| Formula | Space group | Case | measured | Functional | Result |
|---|---|---|---|---|---|
| NF3 | P-3 | - | - | a learned potential, harmonic, on a structure that the potential relaxed and DFT didn't | lowest optical phonon at Γ (negative if imaginary) by a learned potential 27 cm⁻¹; highest phonon at Γ without the LO shift by a learned potential 1053 cm⁻¹; lowest phonon among the waves that double the cell (negative if imaginary) by a learned potential -37 cm⁻¹; most imaginary phonon (negative, or 0 if there is none) by a learned potential -37 cm⁻¹; top of the phonon spectrum by a learned potential 1060 cm⁻¹ |
| IrOs2Te6 | Pnma | element: Te | - | a learned potential, harmonic, on a structure that the potential relaxed and DFT didn't | lowest optical phonon at Γ (negative if imaginary) by a learned potential 20 cm⁻¹; highest phonon at Γ without the LO shift by a learned potential 226 cm⁻¹; lowest phonon among the waves that double the cell (negative if imaginary) by a learned potential 12 cm⁻¹; most imaginary phonon (negative, or 0 if there is none) by a learned potential 0 cm⁻¹; top of the phonon spectrum by a learned potential 230 cm⁻¹; mean phonon frequency by a learned potential 153 cm⁻¹ |
| YRu2SiC | Cmcm | - | - | a learned potential, harmonic, on a structure that the potential relaxed and DFT didn't | lowest optical phonon at Γ (negative if imaginary) by a learned potential 118 cm⁻¹; highest phonon at Γ without the LO shift by a learned potential 887 cm⁻¹; lowest phonon among the waves that double the cell (negative if imaginary) by a learned potential 69 cm⁻¹; most imaginary phonon (negative, or 0 if there is none) by a learned potential 0 cm⁻¹; top of the phonon spectrum by a learned potential 897 cm⁻¹; mean phonon frequency by a learned potential 286 cm⁻¹ |
| Hf4B2BiS | P-6m2 | - | - | a learned potential, harmonic, on a structure that the potential relaxed and DFT didn't | lowest optical phonon at Γ (negative if imaginary) by a learned potential 62 cm⁻¹; highest phonon at Γ without the LO shift by a learned potential 573 cm⁻¹; lowest phonon among the waves that double the cell (negative if imaginary) by a learned potential 35 cm⁻¹; most imaginary phonon (negative, or 0 if there is none) by a learned potential 0 cm⁻¹; top of the phonon spectrum by a learned potential 631 cm⁻¹; mean phonon frequency by a learned potential 256 cm⁻¹ |
| Cs2CdGeI6 | Fm-3m | at: L | - | a learned potential, harmonic, on a structure that the potential relaxed and DFT didn't | lowest optical phonon at Γ (negative if imaginary) by a learned potential -17 cm⁻¹; highest phonon at Γ without the LO shift by a learned potential 136 cm⁻¹; lowest phonon among the waves that double the cell (negative if imaginary) by a learned potential -26 cm⁻¹; most imaginary phonon (negative, or 0 if there is none) by a learned potential -26 cm⁻¹; top of the phonon spectrum by a learned potential 155 cm⁻¹; lowest phonon at L (negative if imaginary) by a learned potential -26 cm⁻¹ |
| LiCaPbInSe4 | Imma | - | - | a learned potential, harmonic, on a structure that the potential relaxed and DFT didn't | lowest optical phonon at Γ (negative if imaginary) by a learned potential 25 cm⁻¹; highest phonon at Γ without the LO shift by a learned potential 268 cm⁻¹; lowest phonon among the waves that double the cell (negative if imaginary) by a learned potential 28 cm⁻¹; most imaginary phonon (negative, or 0 if there is none) by a learned potential 0 cm⁻¹; top of the phonon spectrum by a learned potential 286 cm⁻¹; mean phonon frequency by a learned potential 128 cm⁻¹ |
| V5ReN3 | Cm | - | - | a learned potential, harmonic, on a structure that the potential relaxed and DFT didn't | lowest optical phonon at Γ (negative if imaginary) by a learned potential 146 cm⁻¹; highest phonon at Γ without the LO shift by a learned potential 709 cm⁻¹; lowest phonon among the waves that double the cell (negative if imaginary) by a learned potential 95 cm⁻¹; most imaginary phonon (negative, or 0 if there is none) by a learned potential 0 cm⁻¹; top of the phonon spectrum by a learned potential 711 cm⁻¹; mean phonon frequency by a learned potential 366 cm⁻¹ |
| PbFe2O4 | Pnma | - | - | a learned potential, harmonic, on a structure that the potential relaxed and DFT didn't | lowest optical phonon at Γ (negative if imaginary) by a learned potential 34 cm⁻¹; highest phonon at Γ without the LO shift by a learned potential 602 cm⁻¹; lowest phonon among the waves that double the cell (negative if imaginary) by a learned potential 30 cm⁻¹; most imaginary phonon (negative, or 0 if there is none) by a learned potential 0 cm⁻¹; top of the phonon spectrum by a learned potential 602 cm⁻¹; mean phonon frequency by a learned potential 296 cm⁻¹ |
| SrPbO3 | R-3 | - | - | a learned potential, harmonic, on a structure that the potential relaxed and DFT didn't | lowest optical phonon at Γ (negative if imaginary) by a learned potential 102 cm⁻¹; highest phonon at Γ without the LO shift by a learned potential 568 cm⁻¹; lowest phonon among the waves that double the cell (negative if imaginary) by a learned potential 30 cm⁻¹; most imaginary phonon (negative, or 0 if there is none) by a learned potential 0 cm⁻¹; top of the phonon spectrum by a learned potential 578 cm⁻¹; mean phonon frequency by a learned potential 287 cm⁻¹ |
| Na3Li2Cu3Ti4O12 | P-62m | - | - | a learned potential, harmonic, on a structure that the potential relaxed and DFT didn't | lowest optical phonon at Γ (negative if imaginary) by a learned potential 51 cm⁻¹; highest phonon at Γ without the LO shift by a learned potential 777 cm⁻¹; lowest phonon among the waves that double the cell (negative if imaginary) by a learned potential 33 cm⁻¹; most imaginary phonon (negative, or 0 if there is none) by a learned potential 0 cm⁻¹; top of the phonon spectrum by a learned potential 809 cm⁻¹; mean phonon frequency by a learned potential 353 cm⁻¹ |
| TaP | P63/mmc | - | TaP (I41md): highest zone-centre phonon = 411 cm⁻¹ (single crystal, Raman at room temperature) | a learned potential, harmonic, on a structure that the potential relaxed and DFT didn't | lowest optical phonon at Γ (negative if imaginary) by a learned potential 149 cm⁻¹; highest phonon at Γ without the LO shift by a learned potential 424 cm⁻¹; lowest phonon among the waves that double the cell (negative if imaginary) by a learned potential 104 cm⁻¹; most imaginary phonon (negative, or 0 if there is none) by a learned potential 0 cm⁻¹; top of the phonon spectrum by a learned potential 424 cm⁻¹; mean phonon frequency by a learned potential 247 cm⁻¹ |
| Sc3BeB5 | P-62m | - | - | a learned potential, harmonic, on a structure that the potential relaxed and DFT didn't | lowest optical phonon at Γ (negative if imaginary) by a learned potential 249 cm⁻¹; highest phonon at Γ without the LO shift by a learned potential 741 cm⁻¹; lowest phonon among the waves that double the cell (negative if imaginary) by a learned potential 196 cm⁻¹; most imaginary phonon (negative, or 0 if there is none) by a learned potential 0 cm⁻¹; top of the phonon spectrum by a learned potential 747 cm⁻¹; mean phonon frequency by a learned potential 465 cm⁻¹ |
| Rb11Ag3O5 | R3m | - | - | a learned potential, harmonic, on a structure that the potential relaxed and DFT didn't | lowest optical phonon at Γ (negative if imaginary) by a learned potential 19 cm⁻¹; highest phonon at Γ without the LO shift by a learned potential 294 cm⁻¹; lowest phonon among the waves that double the cell (negative if imaginary) by a learned potential 10 cm⁻¹; most imaginary phonon (negative, or 0 if there is none) by a learned potential 0 cm⁻¹; top of the phonon spectrum by a learned potential 296 cm⁻¹; mean phonon frequency by a learned potential 118 cm⁻¹ |
| BNSO3F4 | P-1 | - | - | a learned potential, harmonic, on a structure that the potential relaxed and DFT didn't | lowest optical phonon at Γ (negative if imaginary) by a learned potential 24 cm⁻¹; highest phonon at Γ without the LO shift by a learned potential 2400 cm⁻¹; lowest phonon among the waves that double the cell (negative if imaginary) by a learned potential 7 cm⁻¹; most imaginary phonon (negative, or 0 if there is none) by a learned potential 0 cm⁻¹; top of the phonon spectrum by a learned potential 2402 cm⁻¹; mean phonon frequency by a learned potential 458 cm⁻¹ |
| AgCdBeInTe4 | I-4 | - | - | a learned potential, harmonic, on a structure that the potential relaxed and DFT didn't | lowest optical phonon at Γ (negative if imaginary) by a learned potential 42 cm⁻¹; highest phonon at Γ without the LO shift by a learned potential 456 cm⁻¹; lowest phonon among the waves that double the cell (negative if imaginary) by a learned potential 30 cm⁻¹; top of the phonon spectrum by a learned potential 463 cm⁻¹; mean phonon frequency by a learned potential 147 cm⁻¹; ratio of the lowest phonon gap's upper edge to its lower (1 if there is no gap) by a learned potential 2.27 |
| Ag | Pmna | - | - | a learned potential, harmonic, on a structure that the potential relaxed and DFT didn't | lowest optical phonon at Γ (negative if imaginary) by a learned potential -4 cm⁻¹; highest phonon at Γ without the LO shift by a learned potential 190 cm⁻¹; lowest phonon among the waves that double the cell (negative if imaginary) by a learned potential 3 cm⁻¹; top of the phonon spectrum by a learned potential 197 cm⁻¹ |
| BiGaO3 | Pmc21 | - | - | a learned potential, harmonic, on a structure that the potential relaxed and DFT didn't | lowest optical phonon at Γ (negative if imaginary) by a learned potential 31 cm⁻¹; highest phonon at Γ without the LO shift by a learned potential 718 cm⁻¹; lowest phonon among the waves that double the cell (negative if imaginary) by a learned potential 17 cm⁻¹; most imaginary phonon (negative, or 0 if there is none) by a learned potential 0 cm⁻¹; top of the phonon spectrum by a learned potential 755 cm⁻¹; mean phonon frequency by a learned potential 326 cm⁻¹ |